First-principles data

* Pt5AgSi in No. 123, substitutional Al on the Si site, site fraction 1/4: r2SCAN meta-GGA lattice parameter a 3.925 Å, lattice constant c 7.134 Å, average distance from the dopant site to its 8 nearest neighbors 2.482 Å, ΔV_atom/V_atom 0.476 %
* Rb3Na2AuSb2 in R-3m, Si substituting for Sb, 1 in 8: r2SCAN meta-GGA lattice parameter a 5.798 Å, lattice constant c 28.11 Å, average distance from the dopant site to its nearest neighbor 2.387 Å, ΔV_atom/V_atom -0.806 %
* Sn5TeSe5 in No. 2, substitutional As on the Se site (site 1 of 3), site fraction 1/15: r2SCAN meta-GGA (remark: doubtful: the cells may differ in a second way, such as a distortion that only some of them made, so their differences needn't come from the stated change) lattice parameter a 6.193 Å, lattice parameter b 7.264 Å, lattice constant c 8.456 Å, ΔV_atom/V_atom 2.868 %
* thallium(I) orthoborate (Tl3BO3) in No. 176: r2SCAN meta-GGA lattice parameter a 9.320 Å, lattice constant c 3.731 Å [experiment: a = 9.275, c = 3.775 Å (diffraction)]
* ferroelectric LN in No. 161, substitutional Ca on the Li site, site fraction 1/8: r2SCAN meta-GGA lattice parameter a 5.239 Å, lattice constant c 13.79 Å, average distance from the dopant site to its 6 nearest neighbors 2.359 Å, ΔV_atom/V_atom 3.254 %
* Sc5Ag4In in No. 123: r2SCAN meta-GGA lattice parameter a 3.431 Å, lattice constant c 17.37 Å, crystal density 6.264 g cm⁻³, mean NN distance 2.966 Å, minimum interatomic distance 2.946 Å
* hexagonal Ti3Sn, substitutional vanadium on the Sn site, site fraction 1/6: r2SCAN meta-GGA lattice parameter a 5.859 Å, lattice constant c 4.743 Å, average distance from the dopant site to its 12 nearest neighbors 2.836 Å, ΔV_atom/V_atom -1.145 %
* MgCdZn4O6 in No. 12: r2SCAN meta-GGA lattice parameter a 13.37 Å, lattice parameter b 3.070 Å, lattice constant c 6.195 Å, crystal density 6.643 g cm⁻³, mean NN distance 2.099 Å, β (conventional cell) 103.6 °
* TaW4MoN6 in P3m1, O substituting for N (site 2 of 6), 1 in 24: r2SCAN meta-GGA lattice parameter a 2.942 Å, lattice constant c 19.04 Å, average distance from the dopant site to its 4 nearest neighbors 2.129 Å, ΔV_atom/V_atom -0.085 %
* BaPtGa in No. 198: r2SCAN meta-GGA lattice parameter a 6.873 Å, crystal density 8.228 g cm⁻³, mean NN distance 2.689 Å, minimum interatomic distance 2.477 Å
* La3NiIn5 in No. 157: r2SCAN meta-GGA lattice parameter a 7.691 Å, lattice constant c 4.660 Å
* Mn2Bi3 in No. 167: r2SCAN meta-GGA lattice parameter a 7.207 Å, lattice constant c 17.71 Å, crystal density 9.214 g cm⁻³, mean NN distance 2.798 Å, minimum interatomic distance 2.798 Å
* digallium pentatelluride (Ga2Te5) in No. 87: HSE06 hybrid DFT lattice parameter a 8.084 Å, lattice constant c 6.916 Å, crystal density 5.713 g cm⁻³, mean NN distance 2.700 Å, minimum interatomic distance 2.648 Å [experiment: a = 7.913, c = 6.848 Å (tetragonal), density = 5.85 g/cm³ (tetragonal, single crystal, directly measured density)]
* In2ZrSe3 in P21/m, S substituting for Se (3-fold site), 1 in 12: r²SCAN+rVV10 lattice parameter a 8.053 Å, lattice parameter b 3.843 Å, lattice constant c 10.51 Å, average distance from the dopant site to its 3 nearest neighbors 2.616 Å, ΔV_atom/V_atom -0.720 %
* TiPtS4 in No. 164: r²SCAN+D3(BJ) lattice parameter a 3.480 Å, lattice constant c 10.94 Å
* Zr2Pt2GaBi in No. 122, substitutional Tl on the Ga site, site fraction 1/4: r2SCAN meta-GGA lattice parameter a 6.384 Å, lattice constant c 12.75 Å, average distance from the dopant site to its 4 nearest neighbors 2.812 Å, ΔV_atom/V_atom 1.399 %